PBEsol+D3(BJ) predicts that demicheleite-(Cl) (bismuth thiochloride) (-4.5% axial strain in the [010] direction) has a calculated lowest direct band-gap energy E_dir of 2.012 eV. Experiment gives unstrained BiSCl (Pnma) a band gap of 1.89 eV (experimental value quoted from Springer Materials). PBE gives hexagonal BaZrSe3 (P63/mmc) a lowest zone-centre optic mode frequency (negative when imaginary) of -55.44 cm-1. PBEsol gives MnPt5Ni6 (P4/mmm) (remark: doubtful: two programs disagree under PBEsol) a net magnetization of 0.71 μB/atom. PW91 predicts that gallium mononitride has a directionally averaged hole effective mass (harmonic mean) of 0.382 m₀. Experiment gives it a hole mass of 0.6 m_e (hexagonal, 298 K).